Simulation summary

| Crystal | Space group | System | experiment | Functional | Result |
|---|---|---|---|---|---|
| rock-salt BaTe | Fm-3m | - | volume = 42.62 Å³/atom (diffraction) | GGA-PBEsol | volume 42.3 Å³ per atom |
| SnSi5C2Ge4 | Cm | +1.6% uniaxial strain along [100] | - | PET-MAD-S 1.6 (machine-learned potential) | energy relative to the unstrained cell 1.820 meV/atom; uniaxial stress, positive in tension 2.041 GPa |